| Crystal | Space group | Method | Volume per atom [Å³ per atom] | experimental value |
|---|---|---|---|---|
| CaNb2O4 | No. 57 | r²SCAN+rVV10 | 12.5 | volume 12.55 Å³/atom (diffraction) |
| BiCaSc | No. 139 | r²SCAN+rVV10 | 28.6 | - |
| TbRhCd2 | Cmcm | r²SCAN+rVV10 | 20.7 | - |
| O7Tl3W | No. 63 | DFT-r2SCAN | 13.9 | - |
| AlCo4Fe3 | No. 123 | DFT-r2SCAN | 11.4 | - |
| MgSe3Zn2 | No. 9 | DFT-r2SCAN | 23.9 | - |
| O5Sr3Ti | No. 130 | r²SCANh | 16.0 | - |
| Ag2TeBr6 | R-3 | r²SCAN+D4 | 29.6 | - |